PW91 gives TiMoN (I41md) a computed bandgap energy of 0.0 eV.

HSE06@PBE predicts that NaSnP (P63mc) has a computed bandgap energy of 1.1 eV. Experiment gives NaSnP (P63mc) a band gap of 0.95 eV (powder, diffuse reflectance).

PBEsol+SOC predicts that PtCu3 (Pmmm) has a computed bandgap energy of 0.0 eV. Measurements on PtCu3 (disordered fcc (A1), Fm-3m) find a band gap of 0 eV (metallic, no gap).

DFT (PBE) predicts that rock-salt potassium fluoride (-1.5% isotropic strain within the (001) plane) has a computed bandgap energy of 6.4 eV. In the lab, unstrained KF (rock salt, Fm-3m) shows a band gap of 10.8 eV (mostly low-temperature values).

HSE06@PBE gives ordered Ge0.5Si0.5C (P-4m2) (-1% isotropic strain within the (100) plane) a computed bandgap energy of 2.3 eV.

AM05 gives NbRuNiSi2 (I-4m2) a computed bandgap energy of 0.0 eV.

DFT (PBEsol) gives rhombohedral potassium metaniobate (at a pressure of 2 GPa) a computed bandgap energy of 2.0 eV.

DFT (PBEsol) predicts that hcp elemental cadmium (P63/mmc) (+1.5% biaxial strain parallel to (10-10), zero out-of-plane strain) has a computed bandgap energy of 0.0 eV. Experiment gives unstrained Cd (P63/mmc) a band gap of 0 eV (a metal, no gap).

GW (G0W0 from PBE) predicts that rock-salt barium monosulfide (+1.5% biaxial strain parallel to (111), zero out-of-plane strain) has a computed bandgap energy of 3.5 eV. In experiments on unstrained BaS (Fm-3m), the band gap is 4.0 eV.

DFT-LDA gives KLiS (P4/nmm) a computed bandgap energy of 3.2 eV.

HSE06@PBE predicts that ordered Hg0.5Zn0.5S (R3m) has a computed bandgap energy of 1.4 eV.

HSE06@PBE predicts that SrAs2O6 (P-31m) has a computed bandgap energy of 5.3 eV.

DFT (PBEsol) predicts that gallium(III) antimonide (-1% isotropic strain within the (110) plane) (remark: doubtful: the gap is so narrow that the bands may be crossed or inverted) has a computed bandgap energy of 0.1 eV. Experimentally, unstrained GaSb (zinc blende, F-43m) has a band gap of 0.72 eV (300 K, optical absorption).

DFT-LDA gives Zr2TiN (P63/mmc) a computed bandgap energy of 0.0 eV.

HSE03 predicts that CuAu-I ordered In0.5Ga0.5As (P-4m2) has a computed bandgap energy of 0.5 eV. When In0.5Ga0.5As (alloy, F-43m) is measured, the band gap is 0.75 eV.

PBE0 gives HfSiC2 (P-4m2) (+1.5% isotropic strain within the (001) plane) (remark: doubtful: the step to a band edge, which was taken from another method's bands, may not hold here) a computed bandgap energy of 1.3 eV.